rev-vdW-DF2 run on orthorhombic SrGa2S4 (strontium gallium sulfide) (space group Fddd) finished: calculated band-gap energy = 2.69 eV [observed: band gap = 4.4 eV (orthorhombic)]
LC-ωPBE run on triclinic BaPd(IO3)4 (space group P1), on the r2SCAN structure finished: calculated band-gap energy = 9.57 eV [observed: band gap = 1.97 eV (UV-vis diffuse reflectance)]
B3LYP run on monoclinic CdP4 (cadmium phosphide) (space group P21/c), on the r2SCAN structure finished: calculated band-gap energy = 1.55 eV [observed: band gap = 1.0 eV (monoclinic)]
HSE06, corrected for spin-orbit coupling run on zinc-blende BSb finished: calculated band-gap energy = 1.11 eV
B3LYP run on monoclinic GaCl3 (gallium chloride) (space group C2/m) (remark: it relaxed far from the starting structure) finished: calculated band-gap energy = 6.39 eV
G₀W₀@PBE run on t-Te, on the r2SCAN+rVV10 structure finished: calculated band-gap energy = 0.40 eV [observed: band gap = 0.32 eV (hexagonal, electrical conductivity)]
OFR2 run on monoclinic TlAsS2 (space group P21/c) finished: calculated band-gap energy = 1.58 eV [observed: band gap = 1.8 eV (lorandite)]
B3LYP run on marcasite FeTe2 finished: calculated band-gap energy = 1.81 eV [observed: band gap = 0.35 eV (electrical transport)]
LC-ωPBE run on orthorhombic PbCl2, on the r2SCAN+rVV10 structure finished: calculated band-gap energy = 9.65 eV [observed: band gap = 4.86 eV (orthorhombic, 5 K, from n=1 and n=2 excitons, assumed hydrogenic, exciton series)]
CAM-B3LYP run on tetragonal Ag3CuS2 (silver copper sulfide) (space group I41/amd), on the r2SCAN structure finished: calculated band-gap energy = 3.52 eV [observed: band gap = 1.05 eV (tetragonal, 298 K, direct, approximate value)]
PBE0 run on cubic BaSrTi2O6 (barium strontium titanium oxide) (space group Fm-3m), on the r2SCAN structure finished: calculated band-gap energy = 4.02 eV [observed: Ba0.5Sr0.5TiO3 (alloy, Pm-3m): optical gap = 3.96 eV (film)]
mTASK run on ferroelectric LiTaO3 (space group R3c), on the r2SCAN structure finished: calculated band-gap energy = 5.11 eV [observed: band gap = 4.8 eV]
r²SCAN run on tetragonal BiOBr finished: calculated band-gap energy = 2.64 eV [observed: band gap = 2.75 eV (indirect)]
evGW0 run on vacancy-ordered double perovskite Cs2TeBr6 (space group Fm-3m), on the r2SCAN+rVV10 structure finished: calculated band-gap energy = 3.53 eV [observed: optical gap = 2.2 eV (optical)]
r2SCAN with spin-orbit coupling run on stannite Cu2CdSnSe4 (space group I-42m), on the HSE06 structure finished: calculated band-gap energy = 0.00 eV [observed: band gap = 0.9 eV]
HSE06+D3 run on delafossite AgGaO2 (space group R-3m) finished: calculated band-gap energy = 2.11 eV [observed: optical gap = 2.4 eV (powder, optical onset)]
r2SCANh run on triclinic AgPd(IO3)3 (space group P-1), on the r2SCAN structure finished: calculated band-gap energy = 2.83 eV
B3LYP run on orthorhombic LiInS2 (lithium indium sulfide) (space group Pna21) finished: calculated band-gap energy = 3.47 eV [observed: band gap = 3.56 eV (295 K, optical transmittance)]
HSE06 with spin-orbit coupling run on α-Li3N, on the r2SCAN structure finished: calculated band-gap energy = 2.00 eV [observed: band gap = 2.2 eV (300 K)]
HSE06 with spin-orbit coupling run on marcasite-type RuP2, on the r2SCAN structure finished: calculated band-gap energy = 1.07 eV [observed: optical gap = 0.8 eV (single crystal, 298 K, contains 0.85 wt% Sn from flux, optical absorption edge)]
HSE06, corrected for spin-orbit coupling run on orthorhombic BaSn2S5 (barium tin sulfide) (space group Pccn) finished: calculated band-gap energy = 2.63 eV [observed: BaSn2S5 (orthorhombic): band gap = 2.35 eV (single crystal, approximate value)]
r2SCAN0 run on hexagonal Zn2Mo3O8 (zinc molybdenum oxide) (space group P63mc) finished: calculated band-gap energy = 3.96 eV [observed: band gap = 1.9 eV]
PBE run on cubic intermetallic Fe2MnGa (space group Fm-3m) finished: calculated band-gap energy = 0.00 eV
r2SCAN+D4 run on rock-salt EuTe (space group Fm-3m) finished: calculated band-gap energy = 0.00 eV [observed: optical gap = 2.0 eV (300 K, absorption edge, Eu 4f to 5d)]